Calculated properties

Formula, Symmetry, Case, Functional, Result, experimental value
Mn₂P, "P6̄2m, no. 189", NSP calculation, GGA-PBEsol, volume per atom 10.7 Å3/atom, Mn2P (P-62m): volume 12.26 Å³/atom (diffraction)
WHfTe₈, "P422, no. 89", -1.5% biaxial strain parallel to (001), GGA-PBE, εzz (z normal to the (001) plane) 0.336 %, -
TaTiC₂, "P4/mmm, no. 123", -, GGA-PBEsol, elastic-constant Debye temperature TD 705.7 K, -
HfZrS2Se2, Cm, +1.5% uniaxial strain along [001], PBE+D3(BJ), d_max from Se to its first coordination shell 2.707 Å; average transverse strain -0.265 %, -
LuTeF, "R3̄m, no. 166", -, WC, E_f -2.49 eV/atom, -
SnCd₂Se₂Te, "Imm2, no. 44", -, PET-MAD-S 1.6 (machine-learned potential), E_f -0.49 eV/atom, -
BiTe, "P6₃/mmc, no. 194", initially wurtzite, PBE+D3(BJ), density 6.920 g/cm^3; average nearest-neighbor distance 3.108 Å; unit cell dimension a 5.384 Å; lattice constant c 6.435 Å; minimum nearest-neighbour distance for Bi 3.108 Å, "BiTe (tsumoite, P-3m1): density 8.16 g/cm³ (measured specific gravity)"
VNbTaN₃, "P6̄m2, no. 187", "0% unlike-species pairs, P6̄m2 ordering", r2SCAN meta-GGA, E_f -1.32 eV/atom, -